First-principles data

Compound & Symmetry & System & Method & Remark & Result & experiment \\
\hline
Ca$_2$Pt$_6$Si$_3$ (calcium platinum silicide) & P31m & neutral V$_\text{Pt}$ center (10-fold site), 33-atom cell, from the pure elements & OFR2 & doubtful: it includes the strain energy of another functional's geometry & formation energy 1.59 eV & - \\
CrInBF$_6$ & P1 & O$_\text{F}$ center (site 4 of 6), 8.33% O & DFT (r2SCAN) & - & lattice constant a 4.766 Å; lattice constant b 5.363 Å; lattice constant c 5.354 Å; mean distance from the doped site to its nearest neighbour 1.383 Å; change in volume per atom -11.46 % & - \\
Hf$_2$TiSi$_2$ (hafnium titanium silicide) & P4/mbm & neutral Ti$_\text{Hf}$ center, 30-atom cell & SCAN & - & density of states within about 0.4 eV of the Fermi level 0.761 states/eV per atom & - \\
silicon telluride & - & neutral Si$_\text{Te}$ center in a sheet, 30-atom cell & DFT (PBEsol) & - & work function 4.54 eV & - \\
In$_2$Bi$_2$Sb$_2$Te$_9$ & Cm & - & r2SCAN+D3(BJ) & - & volume 33.1 Å³/atom & - \\
orthorhombic cadmium metastannate(100) surface & - & 8.4 Å film & HSEsol & - & calculated band gap 2.33 eV & bulk CdSnO3 (Pnma): band gap = 3.0 eV (powder) \\
ScVO4 & Cmcm & Hf substituting for V, 1 in 6 & r2SCAN+rVV10 & - & substitution energy 1.06 eV & - \\
Mo2Al & P-3m1 & neutral Al-on-Mo antisite, 27-atom cell & HISS & - & density of states within about 0.4 eV of the Fermi level 0.345 states/eV per atom & - \\
Ta2Nb & P-3m1 & (10-10) surface, 8.0 Å film & DFT (PBEsol) & - & surface energy 2.95 J/m2 & - \\
SnZrCl$_6$ (tin zirconium chloride) & R$\bar{3}$ & neutral V$_\text{Zr}$ center, 32-atom cell & DFT (PBEsol) & doubtful: the moment doesn't fit the electron count, so bands are partly filled on this k-mesh & net spin moment of the cell 0.534 μB; largest spin moment on one atom 0.104 μB & - \\
3R-copper gallium oxide & - & Pd$_\text{Cu}$ center, 14.3% Pd & DFT (r2SCAN) & doubtful: the moment doesn't fit the electron count, so bands are partly filled on this k-mesh & net spin moment of the cell 0.852 μB; largest spin moment on one atom 0.307 μB & - \\
indium(001) surface & P4$_1$32 & 8.1 Å film & hybrid DFT (HSE06) & doubtful: it includes the strain energy of another functional's geometry & surface energy 0.33 J/m2 & In (I4/mmm): mean surface energy = 0.674 J/m² (high temperature, near melting point) \\
SnPbSTe(010) surface & Cm & 10.7 Å film & DFT (r2SCAN) & - & calculated smallest direct gap 0.857 eV & - \\
Ca$_2$SnTe$_3$ (calcium tin telluride) & P$\bar{3}$m1 & (11$\bar{2}$0) slab, 8.9 Å film & DFT (PBEsol) & - & surface energy 0.51 J/m2 & - \\
ordered Sn$_{0.75}$Si$_{0.25}$O$_2$ & P3 & - & r2SCAN-L & - & formation energy -1.70 eV/atom & - \\
ordered Hf$_{0.5}$Ti$_{0.5}$C & - & film with its surfaces parallel to the (100) planes, about 10 Å thick ({110} on the underlying cubic axes) & hybrid DFT (HSE06) & - & density of states within about 0.2 eV of the Fermi level 0.232 states/eV per atom & - \\
La$_2$ZnCrO$_6$ (lanthanum zinc chromium oxide) & R$\bar{3}$ & - & vdW-DF-cx+U & - & largest spin moment on one atom 2.184 μB & - \\
sodium tungstate & I4$_1$/amd & Ta$_\text{W}$ center, 1 in 4 & DFT (PBEsol) & doubtful: two programs disagree under PBEsol & substitution energy 1.06 eV & - \\
intermetallic Au$_4$Ag$_3$Al(110) surface & P4/mmm & 8.4 Å film & DFT (r2SCAN) & - & density of states within about 0.2 eV of the Fermi level 0.266 states/eV per atom & - \\
Mg$_4$NiO$_5$ (magnesium nickel oxide) & C2/m & (100) slab, 4.3 Å film & PBEsol+SOC & - & work function 4.30 eV & - \\
RbKMoCl4Br2 & C2 & - & hybrid DFT (HSE06) & - & largest spin moment on one atom 1.516 μB & - \\
intermetallic RuPd$_7$ & Fm$\bar{3}$m & neutral V$_\text{Pd}$ center (next to 12 Pd), 32-atom cell, Ru-rich & DFT (LDA) & doubtful: it includes the strain energy of another functional's geometry & formation energy 1.74 eV & - \\
Ca$_8$Bi$_5$S (calcium bismuth sulfide) & I$\bar{4}$ & In$_\text{Bi}$ center (site 1 of 2), 1 in 10 & DFT (PBEsol) & - & density of states within about 0.4 eV of the Fermi level 0.298 states/eV per atom & - \\
InLi$_2$SbSe$_4$(100) surface & I$\bar{4}$m2 & 5.6 Å film & DFT (r2SCAN) & - & surface energy 0.15 J/m2 & - \\